Computed values

TaAg in P4/nmm, (001) surface, 18.1 Å film; r²SCAN+rVV10; calculated E_g: 0.00 eV
HfO₂ in P4₂/nmc, no. 137; HSE06@PBE; calculated E_g: 6.46 eV [observed: HfO2 (amorphous): band gap = 5.7 eV (electron energy loss spectroscopy)]
Heusler Ni₂MnSb (110) surface in Fm3̄m, no. 225, 4.2 Å thin film; RPBE; calculated E_g: 0.00 eV
HfSiC₂ (112̄0) surface in P6₃mc, no. 186, 8.3 Å thin film; HSE06@PBE; calculated E_g: 1.83 eV
LiSi₂N₃ (110) surface in Cmc2₁, no. 36, 4.6 Å thin film; HSE06@PBE; calculated E_g: 4.58 eV [observed: bulk LiSi2N3 (Cmc21): band gap = 6.4 eV (powder)]
ZrHfSe₄ in C2/m, no. 12; HSEsol (remark: doubtful: the step to a band edge, which was taken from another method's bands, may not hold here); calculated E_g: 0.69 eV
wurtzite MgTe (101̄0) surface in P6₃mc, no. 186, 11.9 Å thin film; HSE06@PBE; calculated E_g: 3.29 eV [observed: bulk MgTe (β, wurtzite, P63mc): band gap = 3.49 eV (direct)]
Cr₂Nb₂CN (010) surface in P2₁/m, no. 11, 9.1 Å thin film; r²SCAN+rVV10 (remark: doubtful); calculated E_g: 0.00 eV
1T-SnSe2 in P-3m1, sheet, 1 layer; PBEsol+D3(BJ); calculated E_g: 0.72 eV [observed: bulk SnSe2 (CdI2 type, P-3m1): band gap = 0.97 eV (single crystal, 300 K, indirect, forbidden transitions, optical absorption edge)]
SnPb₄S₃Te₂ (010) surface in I4mm, no. 107, 9.3 Å thin film; optB88-vdW; calculated E_g: 0.45 eV
PtSnSSe₃ in Pm, no. 6, sheet, 2-layer slab; LDA; calculated E_g: 0.64 eV
ZrHfO₄ in Pmmn, no. 59; PBE0@PBE; calculated E_g: 6.97 eV
NbC, (0001) film, about 9 Å thick, with In for the outermost Nb; WC; calculated E_g: 0.00 eV
Si in Ia-3; HSE; calculated E_g: 0.00 eV [observed: band gap = 0.03 eV (far-infrared transmission)]
NbMoSe4, sheet; rSCAN (remark: doubtful: a reported test of magnetic order or of stability may not show what is said of it); calculated E_g: 0.00 eV
GeSc₂SeTe₃ (100) surface in Imm2, no. 44, 14.5 Å thin film; HSE; calculated E_g: 1.18 eV